DFT results

We ran r²SCAN on sodium gallium hydride (NaGaH$_{4}$) in Cmcm, No. 63 and found that its ΔE$_{f}$ is -0.2 eV atom⁻¹.
When K$_{2}$ZnGeSe$_{4}$ in I$\bar{4}$, No. 82 is calculated with r2SCAN+rVV10, the magnetic moment is 0.0 μB per atom.
We ran r²SCAN on Zr2N in P42/mnm and found that its current spin polarization (I$_{maj}$ − I$_{min}$)/(I$_{maj}$ + I$_{min}$) is 0.0 %.
Experimentally, AlPS4 (P222) has a volume of 23.99 Å³/atom (diffraction). When aluminum thiophosphate (AlPS$_{4}$) in P$\bar{4}$2c, No. 112 is calculated with r2SCAN+D4, the volume per atom is 24 Å^3/atom.